Simulation summary

Rb₂AuCuO₂ (C2/m) by PBE+U+D4 (remark: without LO-TO splitting) -> top zone-centre optical mode 558 1/cm
ReRu₄Ir₃ (P3m1), -3% biaxial strain in the (11-20) plane by GGA-PBEsol -> lattice parameter a 2.669 angstrom, c-axis length 16.76 angstrom, density 18.27 g cm⁻³, average nearest-neighbour interatomic distance 2.580 angstrom, shortest Ru–X distance (X in the first shell) 2.533 angstrom, distance from Ru to its farthest first-shell neighbor 2.779 angstrom
LiSbO3 (R-3) by SCAN -> volume per atom 11.2 A^3/atom [lab value: LiSbO3 (Pnna): volume = 10.78 Å³/atom (diffraction)]
NbMoReWS₈ (Pmm2), +2% biaxial strain in the (010) plane, other dimensions held by PBE+D3(BJ) -> density of states within about 0.4 eV of the Fermi energy 0.344 states/eV per atom, strain energy per atom 9.294 meV/atom, half-trace of the in-plane stress tensor (compression negative) 4.500 GPa
2H-Ag by EAM (force field) -> bulk elastic modulus 103 GPa [lab value: Ag (Fm-3m): bulk modulus = 103.6 GPa]
AlB₅N₆ (R32), +1.6% uniaxial strain along [11-20] by PBE+D4 -> calculated minimum direct band gap 3.690 eV
ordered BiTe₀.₅Se₀.₅ (P3m1), +2% biaxial strain in the (0001) plane, other dimensions held by PBE+D3(BJ) -> average nearest-neighbour interatomic distance 3.043 angstrom, shortest Se–X distance (X in the first shell) 2.926 angstrom, distance from Se to its farthest first-shell neighbor 3.149 angstrom
ReMoS₄, isolated sheet, on the lattice of ReMoSe4 by r²SCAN -> density of states within about 0.2 eV of the Fermi energy 0.283 states/eV per atom, spin polarization near E_F 22.00 %, highest spin magnetic moment among all atomic sites 0.428 μB